Task: estimate the DFT (PBE) result for monoclinic Ti7NiSi8 in Cm, no. 8 ((100) biaxial strain, ε = +1.6%).
Answer: mean atomic volume 15.1 Å³/atom

Q: What does DFT (PBE) give for orthorhombic La2LuAl3O9 in Cmmm, no. 65?
A: The mean atomic volume is 10.7 Å³/atom.

Task: estimate the PET-OMat-S (machine-learned potential) result for hexagonal TiC in P63mc, no. 186.
Answer: mean atomic volume 11.2 Å³/atom
As measured, TiC (Fm-3m) has a volume of 10.13 Å³/atom (diffraction).

Q: What does PET-OMat-S (machine-learned potential) give for orthorhombic Ag2NiSn in Pmn21, no. 31 ((010) biaxial strain, ε = -0.8%)?
A: The mean atomic volume is 16.9 Å³/atom.